Calculated properties

U2Ni3Al in P63/mmc, no. 194 | DFT (PBEsol) | volume 15 Å³ per atom
CaRh2O6 in P-31m, no. 162 | SCAN | spin polarisation near the Fermi level -98.11 % | largest spin moment on one atom 0.926 μB
greenockite (cadmium sulfide) | PBEsol+D3(BJ) | calculated smallest direct gap 0.967 eV [experiment: band gap = 2.5 eV]
KPN2 in Fd-3m, no. 227 | DFT (PBEsol) (remark: without LO-TO splitting) | highest zone-center phonon frequency 1319 cm⁻¹
RhPt5 in Cmmm, no. 65, on the lattice of RhRu5 | DFT (PBEsol) | bulk modulus 473 GPa
MgCo2AsP in Cm, no. 8 | PET-OMat-S (machine-learned potential) | formation energy -0.4 eV per atom
Sc10CoRu in P-1, no. 2 | MACE-MPA-0 (machine-learned potential) | shear modulus (Hill average) 27.90 GPa | Young's modulus (Hill average) 71.92 GPa | Poisson's ratio (Hill average) 0.289 | longitudinal speed of sound in a polycrystal 4.944 km/s | transverse speed of sound in a polycrystal 2.694 km/s | elastic Debye temperature 319.5 K
Ti3Ni3PtAs4 in Cm, no. 8 | DFT (PBEsol) | formation energy -0.7 eV per atom
Pd2CoNiGe2 in P-4m2, no. 115 | HSE06 hybrid DFT (remark: doubtful: it includes the strain energy of another functional's geometry) | formation energy -0.4 eV per atom
hexagonal Fe3Ge, +1.2% uniaxial strain along [0001] | PET-OMat-S (machine-learned potential) | energy relative to the unstrained cell 1.160 meV/atom | uniaxial stress, positive in tension 2.535 GPa
La2NSeF in C2/m | DFT (PBEsol) | mean electron effective mass 0.86 electron masses
NiBi2O6 in Pnnm, no. 58 | SCAN | density of states within about 0.4 eV of the Fermi level 0.266 states/eV per atom